Computed values

At the r2SCAN+rVV10 level, vanadium iridium silicide (VIrSi) (space group No. 216) shows a ΔHf of -0.71 eV per atom. At the r2SCAN+U level, CrLiGeO4 (space group No. 115) shows a ferromagnetic stabilization energy at fixed geometry of -40.5 meV per magnetic atom, a change in E_AFM − EFM per 1% volume expansion of 4.25 meV per magnetic atom, a relative volume excess of the ferromagnetic state over the antiparallel spin state of 0.65 %, a ferromagnetic moment size normalised to that in the antiparallel configuration of 1.02, a percentage loss of antiferromagnetic stabilisation energy (vs FM) under 1% tensile volumetric strain of 10.5 % and an E_↑↑ − E_↑↓ with the same cell and atomic positions for both spin configurations of 40 meV per magnetic atom. According to DFT-PBE, Rh2PS3 (space group No. 4) has a mass density of 5.93 g cm⁻³, a cohesive energy per atom of 4.58 eV per atom and a DOS at the Fermi level of 0.49 per eV per atom. According to r2SCAN+U+rVV10, Cs6Fe2Cl5F7 (space group P4/mmm) has a mass density of 4.18 g cm⁻³ and a ΔE vs. competing phases of 16 meV atom⁻¹. At the DFT-r2SCAN level, CuReO4 (copper(I) perrhenate) (space group No. 2) (spin-restricted) shows a ΔHf of -1.39 eV per atom. At the r2SCAN+rVV10 level, BaZnF4 (space group Cmc21) shows a cell volume per atom of 14.5 Å³/atom. In the lab, it shows a volume of 14.87 Å³/atom (200 K, diffraction). According to DFT-HSE06, rubidium cadmium tin phosphide (RbCd2SnP3) (space group No. 131) has a calculated band-gap energy of 0.00 eV. At the DFT-r2SCAN level, scandium magnesium boride (ScMgB) (space group No. 194) shows a maximum on-site magnetic moment of 0.13 Bohr magnetons, a saturation magnetic polarisation Js of 0.08 T, a magnitude of the spin polarization at the Fermi level of 3 % and a lowest energy among non-FM spin configurations, referenced to FM of 4 meV per magnetic atom. At the DFT-PBE level, rubidium tungsten chloride (Rb3W2Cl9) (space group No. 160) shows a ΔHf of -1.36 eV per atom. As measured, Rb3W2Cl9 (phase not stated) has a formation enthalpy of -2477 kJ/mol (298 K, combustion and solution calorimetry). According to DFT-r2SCAN, LuTaO4 (lutetium tantalate) (space group No. 141) has a ΔHf of -3.36 eV per atom. At the DFT-r2SCAN level, BaHgIn intermetallic (space group No. 44) shows a cell volume per atom of 32.1 Å³/atom. At the DFT-HSE06 level, sodium lanthanum bismuth sulfide (Na2LaBiS4) (space group No. 119) shows a calculated band-gap energy of 1.43 eV.